Relaxed structures from a DFT study of 2H-MoSe2 (P63/mmc) with Zr on 4.17% of the Mo sites (6.7×10²⁰ cm⁻³); bulk layered crystal, periodic array of neutral dopants, at the undoped r2SCAN+rVV10 lattice

They can include metastable forms, forms that only their symmetry keeps from distorting, and reference structures, such as a clean host or a free molecule. Many lattices were held, and may come from another functional.

A doped cell (23 Mo, 48 Se and 1 Zr atoms), relaxed in r2SCAN+rVV10 on the undoped crystal's lattice:
72
Lattice="9.916 -5.725 0 0 -11.45 0 0 0 -13.0926" pbc="T T T"
Se 3.346 -13.379 -11.486
Se 6.638 -13.372 -11.47
Se 1.754 -10.551 -11.507
Se 4.998 -10.517 -11.486
Se 8.267 -10.453 -11.486
Se 6.577 -7.654 -11.487
Se 3.285 -7.647 -11.47
Se 0.004 -7.52 -11.507
Se 4.925 -4.792 -11.486
Se 8.17 -4.826 -11.508
Se 1.656 -4.729 -11.486
Se 0.004 -1.88 -11.471
Mo 4.99 -12.42 -9.821
Mo 8.262 -12.338 -9.82
Mo 3.368 -9.57 -9.821
Zr 0.003 -9.541 -9.821
Mo 6.614 -9.541 -9.821
Mo 4.933 -6.695 -9.821
Mo 8.213 -6.716 -9.823
Mo 1.661 -6.613 -9.821
Mo 0.004 -3.784 -9.821
Mo 3.309 -3.816 -9.821
Mo 6.556 -3.845 -9.821
Mo 1.71 -0.99 -9.822
Se 3.345 -13.379 -8.156
Se 6.638 -13.372 -8.172
Se 4.998 -10.517 -8.156
Se 8.267 -10.453 -8.156
Se 6.578 -7.654 -8.157
Se 3.285 -7.647 -8.172
Se 4.925 -4.792 -8.156
Se 1.656 -4.728 -8.156
Se 0.003 -1.879 -8.173
Se 1.754 -10.552 -8.135
Se 0.004 -7.52 -8.135
Se 8.169 -4.828 -8.135
Se 4.958 -12.404 -4.934
Se 8.264 -12.403 -4.934
Se 0 -9.541 -4.935
Se 3.305 -9.542 -4.934
Se 6.611 -9.541 -4.933
Se 1.652 -6.678 -4.934
Se 4.957 -6.679 -4.934
Se 8.263 -6.679 -4.934
Se 0 -3.816 -4.934
Se 3.305 -3.816 -4.933
Se 6.61 -3.817 -4.934
Se 1.653 -0.954 -4.934
Mo 6.611 -13.358 -3.275
Mo 1.653 -10.496 -3.275
Mo 4.958 -10.496 -3.274
Mo 8.264 -10.495 -3.274
Mo 0 -7.633 -3.274
Mo 3.305 -7.633 -3.274
Mo 6.61 -7.633 -3.274
Mo 1.652 -4.77 -3.274
Mo 4.958 -4.771 -3.274
Mo 8.263 -4.771 -3.274
Mo 0 -1.908 -3.274
Mo 3.306 -1.908 -3.274
Se 4.959 -12.404 -1.615
Se 8.264 -12.404 -1.615
Se 0 -9.542 -1.613
Se 3.305 -9.542 -1.615
Se 6.611 -9.542 -1.615
Se 1.652 -6.679 -1.615
Se 4.957 -6.679 -1.614
Se 8.263 -6.679 -1.615
Se 0 -3.816 -1.614
Se 3.305 -3.816 -1.615
Se 6.611 -3.817 -1.615
Se 1.653 -0.954 -1.615
